Simulation summary

According to r2SCAN+rVV10, K8Na2In2OS7 [P1, triclinic] has a formation energy of -1.3 eV/atom.
At the r2SCAN+U level, CuZnF5 [P2_1/c, monoclinic] shows a largest atomic magnetic moment of 1.21 Bohr magnetons, a net magnetization of 0.00 T and an energetic preference for ferromagnetism over the lowest-lying alternative ordering of -57 meV per magnetic atom.
At the DFT-r2SCAN level, RbMn7Ge2 [Cmcm, orthorhombic] shows a formation energy of -0.1 eV/atom.
At the DFT-r2SCAN level, SnVO4 [C2/c, monoclinic] shows a formation energy of -2.2 eV/atom.
In experiments on NiV2O6 (P-1), the volume is 10.88 Å³/atom (diffraction). According to r2SCAN+U, columbite-type NiV2O6 has an average volume per atom of 10 Å3/atom.
At the HSE06+D3 level, Hg2(BF4)F3 [C2/m, monoclinic] shows a calculated band gap of 4.0 eV.
At the r2SCAN+rVV10 level, the (100) surface of NaBi15O8F32 [P1] shows a surface energy σ of 0.5 J/m².
At the DFT-r2SCAN level, Sc4Pd3Si [Im-3m] shows a formation energy of -0.9 eV/atom.
According to DFT-HSE06, a neutral O monovacancy in TlTaO4 [P2/c, monoclinic] has a net magnetic moment of the vacancy supercell relative to the pristine supercell of 0.00 Bohr magnetons.
According to DFT-r2SCAN, Rb4Ir4Pt4Ge3SiAs4 [P4mm, tetragonal] has a formation energy of -0.5 eV/atom.
At the HSE06+D3 level, AlPSeS3 [P-4, tetragonal] shows a calculated band gap with SOC of 2.72 eV and a formation energy ΔE_cp relative to the most competing phases of 32 meV per atom.
At the DFT-r2SCAN level, the (0001) face of Li6Rh4Pt8Ge3Si3 [P-3m1, trigonal] (remark: on the Li side of (0001), with the saddle 0.84 eV below the gas) shows a r2SCAN activation energy for CO2 dissociation from the gas phase of 0.00 eV.
At the DFT-r2SCAN level, the (023) face of Zr3Ni [Cmcm, orthorhombic] (NM calculation) shows a vacuum work function of 4.0 eV.
At the r2SCAN+rVV10 level, La2BiTaO7 [Cmcm, orthorhombic] shows a formation energy of -3.1 eV/atom.
According to r2SCAN+rVV10, the (311) face of LaBi3S8 [Cm, monoclinic] has a surface energy σ of 0.6 J/m².
According to the study of doping limits (r2SCAN, against HSE06's band edges), half-Heusler TaIrSn has a p-type Fermi-level pinning energy above the valence-band maximum of -0.06 eV and an E_C − E_F at the n-type doping limit of -0.16 eV.
At the DFT-r2SCAN level, PbZrO4 [P2/c, monoclinic] shows a formation energy of -2.3 eV/atom.
According to DFT-r2SCAN, LiIr2Si2 [I4/mmm, tetragonal] has a net spin moment of 0.0 μB per atom.
According to r2SCAN+rVV10, a neutral Ge monovacancy in Na4GeTe4 [P-42_1c, tetragonal] has a net magnetic moment of the vacancy supercell relative to the pristine supercell of 0.00 Bohr magnetons.
At the DFT-r2SCAN level, Ti4PdZnGa10 [P4/mmm, tetragonal] shows a formation energy of -0.5 eV/atom.
According to DFT-r2SCAN, Al2HfO5 [Pbam] has a net spin moment of 0.0 μB per atom.
At the DFT-r2SCAN level, the (0001) face of Mn3Fe2Ge3 [P6_3/mcm, hexagonal] shows a surface energy σ of 1.2 J/m².
In the lab, AlSb (F-43m) shows a volume of 28.86 Å³/atom (diffraction). At the r2SCAN+rVV10 level, AlSb [Pm-3n, cubic] shows an average volume per atom of 36 Å3/atom.
According to the study of doping limits (r2SCAN, against HSE06's band edges), Cs2Cu2SnS4 [Fddd, orthorhombic] has a p-type Fermi-level pinning energy above the valence-band maximum of 0.50 eV and an E_C − E_F at the n-type doping limit of 0.71 eV.
At the r2SCAN+rVV10 level, the (310) face of PdSe2O5 [C2/c, monoclinic] shows a surface energy σ of 0.3 J/m².
At the DFT-r2SCAN level, ZrSn3O8 [P2_12_12, orthorhombic] shows a formation energy of -2.3 eV/atom.
According to r2SCAN+rVV10, CoAsTe [P2_13, cubic] has a formation energy of -0.2 eV/atom.
At the DFT-HSE06 level, Cd2Nb2O7 [Fd-3m, cubic] shows a calculated band gap of 3.5 eV.
According to r2SCAN+U, Ni4Ta7VO24 [P1, triclinic] has a bulk modulus K of 188 GPa.
At the r2SCAN+U level, brannerite-type CeTi2O6 (element: O) shows an E_f(V_O) at the surface of 2.76 eV.
At the DFT-r2SCAN level, HoPdSb [Pnma, orthorhombic] shows a mass density of 9.99 g/cc, a formation energy ΔE_cp relative to the most competing phases of 104 meV per atom and an electronic density of states at the Fermi level N(E_F) of 0.05 per eV per atom.
At the DFT-r2SCAN level, the (0001) face of Ni14In7WTe14 [P6_3/m, hexagonal] (remark: on the W side of (0001), next to W) shows a r2SCAN activation energy for dissociation of adsorbed CH4 of 0.47 eV, an energy of the CH4 dissociation transition state with the r2SCAN functional of -0.06 eV and a r2SCAN dissociative adsorption energy of CH4 (adjacent fragments) of -0.94 eV.